First-principles data

## rhombohedral InScO3 [R3c, No. 161]
PBE results
crystal density: 5.464 g/cm3
mean NN distance: 2.095 Å
cell length a: 5.467 Å
c-axis length: 14.64 Å
Sc-site bond length averaged over the 6 nearest neighbours: 2.152 Å

## SnSi4 [R-3m]
PBE results
crystal density: 3.303 g/cm3
mean NN distance: 2.411 Å
cell length a: 4.027 Å
c-axis length: 49.61 Å
Sn-site bond length averaged over the 4 nearest neighbours: 2.556 Å

## cristobalite-type boron arsenate
PBE results
crystal density: 3.438 g/cm3
mean NN distance: 1.521 Å
cell length a: 4.588 Å
c-axis length: 6.873 Å
B-site bond length averaged over the 4 nearest neighbours: 1.481 Å
experiment: density = 3.64 g/cm³ (tetragonal, 298 K), a = 4.466, c = 6.814 Å (diffraction)

## tetragonal PbAs2Nb2O9 [I4/mmm, No. 139]
PBE+D3(BJ) results
crystal density: 6.522 g/cm3
mean NN distance: 2.028 Å
cell length a: 4.050 Å
c-axis length: 21.32 Å
As-site bond length averaged over the 4 nearest neighbours: 2.034 Å

## tetragonal WCrCuAl5 [P4/mmm, No. 123]
PBE results
crystal density: 6.321 g/cm3
mean NN distance: 2.652 Å
cell length a: 3.759 Å
c-axis length: 8.074 Å
Cr-site bond length averaged over the 12 nearest neighbours: 2.653 Å

## tetragonal LiCa2GaO4 [P4/mmm, No. 123]
PBE results
crystal density: 3.720 g/cm3
mean NN distance: 2.064 Å
cell length a: 3.901 Å
c-axis length: 6.477 Å
Ga-site bond length averaged over the 4 nearest neighbours: 1.951 Å

## Cu3AsS4 [P-43m]
PBEsol results
crystal density: 4.798 g/cm3
mean NN distance: 2.354 Å
cell length a: 5.146 Å
As-site bond length averaged over the 4 nearest neighbours: 2.499 Å
experiment: Cu3AsS4 (enargite, Pmn21): density = 4.4 g/cm³ (X-ray cell)

## orthorhombic Cd3CS [Pmmm, No. 47]
PBE results
crystal density: 6.117 g/cm3
mean NN distance: 2.366 Å
cell length a: 3.864 Å
lattice constant b: 4.207 Å
c-axis length: 6.369 Å
S-site bond length averaged over the 4 nearest neighbours: 2.660 Å

## orthorhombic CsCu2I3 [Cmcm, No. 63]
PBE results
crystal density: 4.579 g/cm3
mean NN distance: 2.856 Å
cell length a: 11.58 Å
lattice constant b: 14.66 Å
c-axis length: 5.472 Å
mean distance between the I site and its first-shell neighbors: 2.679 Å
experiment: density = 5.01 g/cm³ (single crystal), a = 10.548, b = 13.172, c = 6.097 Å (diffraction, on the paper's own axes)

## trigonal Sn2GeSe3 [P-3m1, No. 164]
PBEsol results
crystal density: 6.148 g/cm3
mean NN distance: 2.887 Å
cell length a: 4.105 Å
c-axis length: 10.12 Å
Se-site bond length averaged over the 6 nearest neighbours: 2.911 Å

## CsCuI3 [P63/mmc]
PBEsol results
crystal density: 5.501 g/cm3
mean NN distance: 2.987 Å
cell length a: 7.719 Å
c-axis length: 6.752 Å
I-site bond length averaged over the 2 nearest neighbours: 2.769 Å

## trigonal AsI3 (arsenic triiodide) [P-31m, No. 162]
PBE+D3(BJ) results
crystal density: 5.165 g/cm3
mean NN distance: 2.866 Å
cell length a: 7.059 Å
c-axis length: 6.789 Å
As-site bond length averaged over the 6 nearest neighbours: 2.866 Å
experiment: AsI3 (rhombohedral, R-3): density = 4.63 g/cm³

## orthorhombic Cu3CoNi2P3 [Amm2, No. 38]
PBE results
crystal density: 7.097 g/cm3
mean NN distance: 2.303 Å
cell length a: 3.538 Å
lattice constant b: 10.27 Å
c-axis length: 5.923 Å
Cu-site bond length averaged over the 11 nearest neighbours: 2.627 Å

## monoclinic ordered ScTa0.5Nb0.5O4 [P2, No. 3]
r2SCAN results
crystal density: 5.812 g/cm3
mean NN distance: 1.951 Å
cell length a: 4.821 Å
lattice constant b: 5.699 Å
c-axis length: 5.114 Å
interaxial angle β in the conventional cell: 91.28 °

## rhombohedral ZrC (zirconium carbide) [R3m, No. 160]
rev-vdW-DF2 results
crystal density: 6.426 g/cm3
mean NN distance: 2.348 Å
cell length a: 3.294 Å
c-axis length: 17.04 Å
Zr-site bond length averaged over the 3 nearest neighbours: 2.336 Å
experiment: ZrC (cubic, Fm-3m): density = 6.73 g/cm³ (293 K)

## cubic MgO (magnesium oxide) [Pm-3n, No. 223], (001) in-plane biaxial strain of -1%
PBE results
crystal density: 2.287 g/cm3
mean NN distance: 1.977 Å
shortest O nearest-neighbour distance: 1.975 Å
maximum first-shell bond length around oxygen: 1.983 Å
strain along the (001) plane normal: 0.551 %
experiment: unstrained MgO (periclase, cubic, Fm-3m): density = 3.6 g/cm³

## trigonal CrPtSe2 [P-3m1, No. 164]
PBE results
crystal density: 9.144 g/cm3
mean NN distance: 2.626 Å
cell length a: 3.868 Å
c-axis length: 5.676 Å
Cr-site bond length averaged over the 8 nearest neighbours: 2.664 Å

## trigonal Hf3SnS3Se5 [P3m1, No. 156]
PBE+D3(BJ) results
crystal density: 6.701 g/cm3
mean NN distance: 2.617 Å
cell length a: 3.702 Å
c-axis length: 23.90 Å
Sn-site bond length averaged over the 6 nearest neighbours: 2.690 Å

## orthorhombic Ru3Co5 [Pmm2, No. 25]
PBE results
crystal density: 10.41 g/cm3
mean NN distance: 2.505 Å
cell length a: 2.614 Å
lattice constant b: 4.111 Å
c-axis length: 8.874 Å
Ru-site bond length averaged over the 8 nearest neighbours: 2.564 Å

## cubic ordered K2Te0.75Se0.25 [Pm-3m, No. 221]
PBE results
crystal density: 2.405 g/cm3
mean NN distance: 3.461 Å
cell length a: 8.117 Å
Te-site bond length averaged over the 8 nearest neighbours: 3.542 Å

## orthorhombic SrCl2 (strontium chloride) [Pnnm, No. 58]
r2SCAN results
crystal density: 2.666 g/cm3
mean NN distance: 2.897 Å
cell length a: 6.607 Å
lattice constant b: 6.681 Å
c-axis length: 4.473 Å
Sr-site bond length averaged over the 6 nearest neighbours: 2.903 Å
experiment: SrCl2 (fluorite, Fm-3m): density = 3.052 g/cm³ (300 K, X-ray density)

## tetragonal Ta5Ge3 [I4/mcm, No. 140]
PBEsol results
crystal density: 14.34 g/cm3
mean NN distance: 2.639 Å
cell length a: 10.07 Å
c-axis length: 5.132 Å
mean distance between the Ta site and its first-shell neighbors: 2.859 Å
experiment: a = 6.6, c = 12.01 Å (α, tetragonal)

## tetragonal BiCrO3 (bismuth chromite) [P4mm, No. 99]
PBE results
remark: not the ground state
crystal density: 8.297 g/cm3
mean NN distance: 2.023 Å
cell length a: 3.869 Å
c-axis length: 4.131 Å
Cr-site bond length averaged over the 5 nearest neighbours: 1.948 Å
experiment: BiCrO3 (perovskite, C2/c): density = 8.715 g/cm³ (from unit-cell volume)

## trigonal Ti4WCN4 [P3m1, No. 156]
PBEsol results
crystal density: 7.490 g/cm3
mean NN distance: 2.118 Å
cell length a: 2.883 Å
c-axis length: 13.66 Å
Ti-site bond length averaged over the 6 nearest neighbours: 2.162 Å

## orthorhombic CrSBr (chromium sulfide bromide) [Pmmn, No. 59], AFM, alternating (110) planes
rev-vdW-DF2 results
crystal density: 4.194 g/cm3
mean NN distance: 2.423 Å
experiment: CrSBr (Pmmn): density = 4.099 g/cm³ (single crystal, 294 K, X-ray density, single-crystal X-ray diffraction)

## Ta2W3 [Fmmm]
r2SCAN results
crystal density: 18.28 g/cm3
mean NN distance: 2.751 Å
cell length a: 3.205 Å
lattice constant b: 4.579 Å
c-axis length: 22.61 Å
Ta-site bond length averaged over the 8 nearest neighbours: 2.792 Å

## SnGeSbGaS5 [P3m1]
rVV10 results
crystal density: 4.428 g/cm3
mean NN distance: 2.688 Å
cell length a: 3.882 Å
c-axis length: 15.61 Å
mean distance between the S site and its first-shell neighbors: 2.766 Å

## Zr2CN [R-3m]
PBE results
crystal density: 6.856 g/cm3
mean NN distance: 2.324 Å
cell length a: 3.291 Å
c-axis length: 16.15 Å
Zr-site bond length averaged over the 6 nearest neighbours: 2.328 Å

## rhombohedral In4Ga3As7 [R3m, No. 160], ordering with R3m symmetry, 14% of pairs unlike
PBE results
crystal density: 5.217 g/cm3
mean NN distance: 2.570 Å
cell length a: 4.246 Å
c-axis length: 72.97 Å

## tetragonal SnBi2Te4 [I-4m2, No. 119]
PBEsol results
crystal density: 7.302 g/cm3
mean NN distance: 3.090 Å
cell length a: 6.214 Å
c-axis length: 12.33 Å
Sn-site bond length averaged over the 6 nearest neighbours: 3.096 Å
experiment: SnBi2Te4 (trigonal, R-3m): density = 7.49 g/cm³ (calculated from lattice parameters)

## rhombohedral La2PbSnO6 [R-3, No. 148]
PBEsol results
crystal density: 7.315 g/cm3
mean NN distance: 2.180 Å
cell length a: 6.153 Å
c-axis length: 14.54 Å
Sn-site bond length averaged over the 6 nearest neighbours: 2.086 Å

## monoclinic ordered PtGe0.25Si0.75 [Pm, No. 6]
PBE results
crystal density: 12.35 g/cm3
mean NN distance: 2.444 Å
cell length a: 5.708 Å
lattice constant b: 3.659 Å
c-axis length: 6.035 Å
interaxial angle β in the conventional cell: 90.19 °